DFT results

YHfN2 (R-3m) was studied in HSE, where its electronic DOS in a window of about ±0.2 eV centered on the Fermi energy equals 0.184 states/eV per atom, its Fermi-surface average of v_F equals 10.34 10⁵ m/s, its arithmetic mean of the Voigt and Reuss shear moduli equals 169.2 GPa, its Young's modulus (Voigt–Reuss–Hill average) equals 406.1 GPa, its second-order elastic constant C11 equals 445.9 GPa and its second-order elastic constant C12 equals 106.7 GPa.
Within GGA-PBEsol, Cd2Be3S3Se2 (R3m) is found to have a bulk modulus K of 68 GPa.
Within DFT-LDA, In3GaPSb3 (R3m) is found to have a mean atomic volume of 30.0 Å³ per atom.
In experiments on unstrained MgGeO3 (phase not stated), the refractive index is 1.741 (at 589 nm, least principal value). post-perovskite MgGeO3 (Cmcm) (+1% biaxial strain in the (100) plane, other dimensions held) was studied in GGA-PBEsol, where its wavenumber of the lowest-lying optical phonon at the Brillouin zone centre (negative if imaginary) equals 111.6 1/cm, its ⟨ε_∞⟩ equals 4.054 and its static refractive index n(0) averaged over directions equals 2.013.
Within DFT-LDA, Co3PtSi4 (R3) (on the lattice of Co3NiSi4) is found to have an electronic DOS in a window of about ±0.2 eV centered on the Fermi energy of 0.395 states/eV per atom.
Within GGA-PBEsol, ordered Sn0.5Si0.5Se2 (I-4) (remark: without LO-TO splitting) is found to have a maximum zone-center phonon frequency (no LO-TO splitting) of 423 1/cm.
Within HSE, HfZrMoRh (F-43m) is found to have a bulk modulus K of 181 GPa.
Within PET-OMat-S (machine-learned potential), MoVIr2 (P4/mmm) is found to have a wavenumber of the lowest-lying optical phonon at the Brillouin zone centre (negative if imaginary) of 90.23 1/cm.
Au2Si (Cmcm) was studied in sX-LDA, where its electronic DOS in a window of about ±0.2 eV centered on the Fermi energy equals 0.158 states/eV per atom.
Experiment gives ZrCu2In (Fm-3m) a volume of 16.15 Å³/atom (diffraction). Within r²SCAN, ZrCu2In (Pmmm) is found to have a mean atomic volume of 16.8 Å³ per atom.
Within DD-RSH-CAM, CsHS (P21/m) (+1% biaxial strain in the (010) plane, other dimensions held) is found to have a theoretical E_gap of 6.00 eV.
T2-MgAl2C2 (P-3m1) was studied in LAK, where its E_form equals -0.18 eV atom⁻¹.
PbMg2ZnSeTe3 (Amm2) (on the lattice of HgMg2ZnSeTe3) was studied in GGA-PBEsol (remark: without LO-TO splitting), where its maximum zone-center phonon frequency (no LO-TO splitting) equals 290 1/cm.
Within PET-MAD-S 1.6 (machine-learned potential), La2Sc2Ge2N (I4/mmm) is found to have a bulk modulus K of 63 GPa.
Within M08-SO, LiMgH3 (R3c) (+2.25% shear strain between [11-20] and [1-100]) is found to have a theoretical E_gap of 7.66 eV.
Within r²SCAN+D3(BJ)-ATM, ordered Si1.75Ge1.25P4 (P1) is found to have a theoretical E_gap of 0.83 eV.